## Sn2MgBeAs4 [No. 121]
r2SCAN results
volume: 24.7 Å³/atom

## La2CaSiO6 [No. 148]
PBEsol results
remark: without LO-TO splitting
highest zone-center phonon: 719 cm-1

## B3PAsSb [P3m1], at 8 GPa
LAK results
volume: 14.0 Å³/atom

## Cu2Rh4Zr5Hf [No. 107], +4.5% biaxial strain in the (110) plane
PET-OMat-S (machine-learned potential) results
lowest optical phonon at the zone centre (negative if imaginary): 25.42 cm⁻¹

## Mo5Ta3 [No. 229], on the lattice of V3Mo5
r2SCAN results
electron-phonon coupling constant λ: 0.231
electrons' mean free path at 300 K: 22.43 nm

## SnNiCuSc [No. 216]
r2SCAN results
volume: 15.5 Å³/atom

## Ga3ZnBa [No. 119]
PBEsol results
bulk modulus: 55 GPa

## infinite-layer NiLaO2, -0.8% biaxial strain in the (001) plane
PBEsol+DMFT results
largest lasting moment of a d shell in the paramagnet: 0.707 μB
largest instantaneous moment of a d shell: 1.082 μB
mass enhancement of the quasiparticles: 8.009

## CuBa2TeO6 [No. 139]
SevenNet-l3i5 (machine-learned potential) results
remark: without LO-TO splitting
highest zone-center phonon: 631 cm-1

## Zn3Cd3Se5Te [No. 156]
r2SCAN results
volume: 26.7 Å³/atom

## AlBN2 [No. 6], +2% uniaxial strain along [100]
rev-vdW-DF2 results
lowest optical phonon at the zone centre (negative if imaginary): 279.6 cm⁻¹

## VAsO5 [P4/nmm]
PBEsol+U+D3(BJ)-ATM results
elastic constant C13: 32.19 GPa
elastic constant C33: 42.27 GPa
elastic constant C44: 25.05 GPa
Poisson's ratio (Hill average): 0.251

## B7NSb6 [I-4m2]
PBEsol results
theoretical band gap: 0.00 eV

## ZnCN2 [I-42d], at 6 GPa
r2SCAN results
remark: without LO-TO splitting
highest zone-center phonon: 2156 cm-1

## Fe2Sr3O5 [No. 71], at 2 GPa
r²SCAN+rVV10 results
density of states within about 0.2 eV of the Fermi level: 0.216 states/eV per atom
spin polarisation near the Fermi level: -64.13 %
largest spin moment on one atom: 3.228 μB
expt.: Fe2Sr3O5 (Immm) at ambient pressure: ordered moment 2.76 μB (for Fe, 1.4 K, neutron powder diffraction)

## RuZn2Ge [P63/mmc]
SevenNet-l3i5 (machine-learned potential) results
remark: doubtful: it relaxed to a cell whose proportions differ from the given one's by over 8%
formation energy: -0.14 eV/atom

## Ca4Cl3FAt4 [I-42m]
DD-RSH-CAM results
theoretical band gap: 4.77 eV

## c-ZrO2
PET-OMat-S (machine-learned potential) results
energy relative to the Pnma structure: -37.31 meV/atom

## Al4InP5 [No. 82]
PBEsol results
remark: doubtful
electron effective mass: 0.33 m_e

## Rb4Au4Se2TeS [Imm2]
r²SCAN0 results
theoretical band gap: 3.53 eV

## Ca2Cd3Se4Te [Cm], +0.75% uniaxial strain along [100]
HSE06 results
longest distance from Cd to its first shell of neighbours: 3.051 Å
mean transverse strain: -0.211 %

## V2CdZnCu2O8 [No. 12], +1.5% biaxial strain in the (001) plane
DD-RSH-CAM results
theoretical smallest direct gap: 3.768 eV

## AlMn [No. 221], -0.8% biaxial strain in the (110) plane
r2SCAN results
remark: doubtful
energy relative to the unstrained cell: 1.771 meV/atom

## TaVNi2Al2 [P-4m2]
PBEsol results
volume: 14.9 Å³/atom